Computed values

Within DFT-r2SCAN, tetragonal CeIr2Sn2 (space group P4/nmm) is found to have a largest atom-resolved magnetic moment of 0.98 Bohr magnetons, a magnetization of 0.00 T, a modulus of the electron spin polarization P(E_F) of 0.0 % and a FM stabilisation energy against the most favourable competing order of 0.0 meV per magnetic atom.
Within PBE+U, Sr2CrRuO6 (space group Cmc21) is found to have a largest atom-resolved magnetic moment of 2.21 Bohr magnetons, a magnetization of 0.00 T and a FM stabilisation energy against the most favourable competing order of -250 meV per magnetic atom.
tetragonal Mn5Ni6P6 (space group I4/mmm) was studied in r2SCAN+rVV10, where its largest atom-resolved magnetic moment equals 4.07 Bohr magnetons, its magnetization equals 0.22 T, its modulus of the electron spin polarization P(E_F) equals 11 % and its FM stabilisation energy against the most favourable competing order equals -161 meV per magnetic atom.
Within DFT-HSE06, rhombohedral BiCuF6 (space group R-3) is found to have a largest atom-resolved magnetic moment of 1.27 Bohr magnetons and a magnetization of 0.00 T.
Fe5Co2P (space group I4/mmm) was studied in DFT-r2SCAN, where its largest atom-resolved magnetic moment equals 2.82 Bohr magnetons, its magnetization equals 2.21 T, its modulus of the electron spin polarization P(E_F) equals 44 % and its FM stabilisation energy against the most favourable competing order equals 135 meV per magnetic atom.
Within DFT-r2SCAN, tetragonal Ta3Fe2SiC3 (space group P4/mmm) is found to have a largest atom-resolved magnetic moment of 1.99 Bohr magnetons, a magnetization of 0.00 T, a modulus of the electron spin polarization P(E_F) of 0.0 % and a FM stabilisation energy against the most favourable competing order of -19 meV per magnetic atom.
tetragonal MgMn4BeAs4 (space group P-4m2) was studied in DFT-r2SCAN, where its largest atom-resolved magnetic moment equals 3.93 Bohr magnetons, its magnetization equals 0.00 T and its FM stabilisation energy against the most favourable competing order equals -440 meV per magnetic atom.
orthorhombic Li5V3O8 (space group F222) was studied in DFT-r2SCAN, where its largest atom-resolved magnetic moment equals 1.11 Bohr magnetons, its magnetization equals 0.17 T and its FM stabilisation energy against the most favourable competing order equals -16 meV per magnetic atom.
tetragonal Mn6PtGe (space group I422) was studied in DFT-r2SCAN, where its largest atom-resolved magnetic moment equals 3.75 Bohr magnetons, its magnetization equals 0.00 T, its modulus of the electron spin polarization P(E_F) equals 0.0 % and its FM stabilisation energy against the most favourable competing order equals -106 meV per magnetic atom.
Within r2SCAN+U, monoclinic CsCuMnF6 (space group C2/c) is found to have a largest atom-resolved magnetic moment of 3.26 Bohr magnetons, a magnetization of 0.00 T and a FM stabilisation energy against the most favourable competing order of -30 meV per magnetic atom.
Within DFT-r2SCAN, Mn2IrPtAl (space group Cmmm) is found to have a largest atom-resolved magnetic moment of 4.02 Bohr magnetons, a magnetization of 0.00 T, a modulus of the electron spin polarization P(E_F) of 0.0 % and a FM stabilisation energy against the most favourable competing order of -242 meV per magnetic atom.
Within DFT-r2SCAN, monoclinic LuRuO4 (space group P21/c) is found to have a largest atom-resolved magnetic moment of 1.36 Bohr magnetons, a magnetization of 0.00 T and a FM stabilisation energy against the most favourable competing order of -165 meV per magnetic atom.
Within r2SCAN+U, Tl2NiF4 (space group I4/mmm) is found to have a largest atom-resolved magnetic moment of 1.73 Bohr magnetons, a magnetization of 0.00 T and a FM stabilisation energy against the most favourable competing order of -46.7 meV per magnetic atom.
L21 Co2MnSi was studied in DFT-PBE, where its largest atom-resolved magnetic moment equals 2.89 Bohr magnetons, its magnetization equals 1.31 T, its modulus of the electron spin polarization P(E_F) equals 100 % and its FM stabilisation energy against the most favourable competing order equals 142 meV per magnetic atom. Experimentally, Co2MnSi (Fm-3m) has an ordered moment of 3.57 μB (Heusler, for Mn) and a saturation magnetisation of 1.282 T (bulk).
Within r2SCAN+U, post-spinel manganese(II,III) oxide is found to have a largest atom-resolved magnetic moment of 4.21 Bohr magnetons, a magnetization of 0.00 T and a FM stabilisation energy against the most favourable competing order of -30 meV per magnetic atom. Measurements on Mn3O4 (I41/amd) find an ordered moment of 4.2 μB (give or take 0.1, for Mn²⁺ on the tetrahedral site, the largest, at 10 K, by neutron diffraction, on a powder of the natural mineral). Measurements on Mn3O4 (body-centred tetragonal, I41/amd) find a saturation magnetisation of 0.274 T (0 K).
cubic KGdPd4 (space group F-43m) was studied in DFT-r2SCAN, where its largest atom-resolved magnetic moment equals 7.11 Bohr magnetons, its magnetization equals 0.72 T, its modulus of the electron spin polarization P(E_F) equals 58 % and its FM stabilisation energy against the most favourable competing order equals 6 meV per magnetic atom.